At the GGA-PBEsol level, NaCl-type scandium antimonide (remark: without LO-TO splitting) shows a highest optical phonon frequency at Γ of 222 cm-1.

At the GGA-PBEsol level, intermetallic ScAuGa in P6_3mc (remark: without LO-TO splitting) shows a highest optical phonon frequency at Γ of 252 cm-1.

At the PET-OMat-S (machine-learned potential) level, boron subarsenide in R-3m shows a volume of 9.3 Å^3/atom.

According to DFT-LDA, LiC (lithium carbide) in Immm (+0.8% biaxial strain in the (001) plane) has a calculated electronic band gap of 3.14 eV.

At the r²SCAN level, Sc3AgN (scandium silver nitride) in Pm-3m shows a direction-averaged Drude plasma frequency of 2.257 eV, a mean ρ0 × λ over crystal directions of 10.29 10⁻¹⁶ Ω m², a polycrystalline Poisson's ratio ν (Hill average) of 0.397, a vL (polycrystal) of 5.436 km s⁻¹, an isotropic aggregate VS of 2.251 km s⁻¹ and a Debye temperature (elastic) of 293.4 K.

According to PBE+D3, MgO in Fm-3m has a volume of 9.6 Å^3/atom. When it is measured, the volume is 9.34 Å³/atom (diffraction).

At the r²SCAN level, TiTaW2 in Cmm2 shows an average DOS within approximately ±0.2 eV of the Fermi level of 1.098 states/eV per atom, a Fermi velocity averaged over the Fermi surface of 3.612 10⁵ m/s, a Hill shear modulus of 63.30 GPa, a polycrystalline Young's modulus (Hill) of 173.2 GPa, a direction-averaged Drude plasma frequency of 5.788 eV and a mean ρ0 × λ over crystal directions of 6.762 10⁻¹⁶ Ω m².

According to GGA-PBEsol, In3PAsSb in Imm2 has a formation enthalpy of -0.12 eV atom⁻¹.

At the GGA-PBEsol level, hexagonal close-packed osmium (remark: without LO-TO splitting) shows a highest optical phonon frequency at Γ of 222 cm-1.

At the r²SCAN level, TiWRhCu in P4mm shows a formation enthalpy of -0.16 eV atom⁻¹.

At the PET-OMAD-S (machine-learned potential) level, alpha-tin in Fd-3m shows a volume of 34.8 Å^3/atom. Experiment gives it a volume of 34.19 Å³/atom (diffraction).

According to rSCAN, B2 LaMg in Pm-3m has an average DOS within approximately ±0.2 eV of the Fermi level of 1.024 states/eV per atom and a Fermi velocity averaged over the Fermi surface of 3.456 10⁵ m/s.